arsenopyrite-type RuSbTe(001) surface, 6.1 Å film; PBEsol (remark: doubtful: the gap is so narrow that the bands may be crossed or inverted); computed energy gap: 0.03 eV [experimental value: bulk RuSbTe (P21/c): band gap = 0.5 eV]
TaSnSe4 (space group P2/m), sheet, 3 layers; LDA; computed energy gap: 0.00 eV
WMoS$_4$ (space group C2/m); HSE06@PBE; computed energy gap: 1.31 eV [experimental value: WMoS4 (alloy, P63/mmc): band gap = 1.4 eV (photoluminescence at ambient conditions)]
matlockite-type PbFBr, 2D sheet, 1 layer; HSE06@PBE; computed energy gap: 3.97 eV
Pb$_3$C$_2$Ge(11-20) surface (space group P3m1), 8.0 Å film; r2SCAN (remark: doubtful: the gap is so narrow that the bands may be crossed or inverted); computed energy gap: 0.10 eV
InGaS$_2$ (space group R3m), 2D sheet, 4 layers; PBE+D3(BJ); computed energy gap: 0.77 eV
NbOBrI (space group C2), 2D sheet, 1 layer; HSE06@PBE; computed energy gap: 1.64 eV
clausthalite (PbSe); LDA; computed energy gap: 0.22 eV [experimental value: band gap = 0.27 eV (cubic, 300 K)]
NaBiS$_2$(11-20) surface (space group R-3m), 4.0 Å film; HSE06@PBE; computed energy gap: 3.06 eV [experimental value: NaBiS2 (alloy, Fm-3m): band gap = 1.4 eV (nanostructure, optical absorption)]
Ti3AlN4 (space group P3m1); r2SCAN; computed energy gap: 0.00 eV
PtTeS, sheet; HSE06@PBE; computed energy gap: 0.90 eV
chalcopyrite-type ZnGeP$_2$(110) surface, 7.8 Å film; HSE06@PBE; computed energy gap: 1.37 eV [experimental value: bulk ZnGeP2 (chalcopyrite, I-42d): band gap = 2.2 eV (298 K)]
3C-SiC(110) surface (space group F-43m), 15.4 Å film, hydrogen-capped; GLLB-SC; computed energy gap: 2.95 eV [experimental value: bulk SiC (3C, zincblende, F-43m): band gap = 2.4 eV (298 K)]
Ba2PCl (space group R-3m); PBEsol; computed energy gap: 1.03 eV
B11 TiAg(100) surface, 8.6 Å film; LDA; computed energy gap: 0.00 eV
ZnSiN$_2$(11-20) surface (space group P3m1), 6.2 Å film; HSE06@PBE; computed energy gap: 2.64 eV